LiCuHf4S8 (space group F-43m) was studied in PBE, where its density equals 6.045 g/cm³, its mean distance to the nearest neighbour equals 2.404 Å, its lattice constant a equals 10.46 Å and its mean distance from the Hf site to its 6 nearest neighbours equals 2.573 Å. ferroelectric orthorhombic HfO2 was studied in r2SCAN, where its volume equals 11.1 Å³ per atom. As measured, HfO2 (P21/c) has a volume of 11.53 Å³/atom (diffraction). Co6HfGe3Si3 (space group P-6m2, #187) was studied in PET-OMat-S (machine-learned potential), where its bulk modulus equals 185 GPa. Sn2LaKO6 (space group P4/mmm, #123) (+3% uniaxial deformation along [001]) was studied in SevenNet-l3i5+D3(BJ) (machine-learned potential), where its volume equals 13.8 Å³ per atom. Within PBEsol, RbLiS2 (space group P3m1) is found to have a mean electron effective mass of 0.72 electron masses. Hf2ScLaO7 (space group Immm, #71) (C2 configuration, 67% heteroatomic pairs) was studied in PBEsol (remark: doubtful: the cells may differ in a second way, such as a distortion that only some of them made, so their differences needn't come from the stated change), where its mean electron effective mass equals 6.09 electron masses. Within PBEsol, ordered In0.625Sc0.375N (space group Cmm2, #35) is found to have a density of 5.679 g/cm³, a mean distance to the nearest neighbour of 2.121 Å, a lattice constant a of 6.995 Å, a lattice constant b of 7.000 Å, a lattice constant c of 9.804 Å and a mean distance from the Sc site to its 4 nearest neighbours of 2.095 Å. Ti6CN5 (space group P-3m1, #164) was studied in PET-MAD-S 1.6 (machine-learned potential), where its lowest optical phonon at the zone centre (negative if imaginary) equals 121.2 cm⁻¹.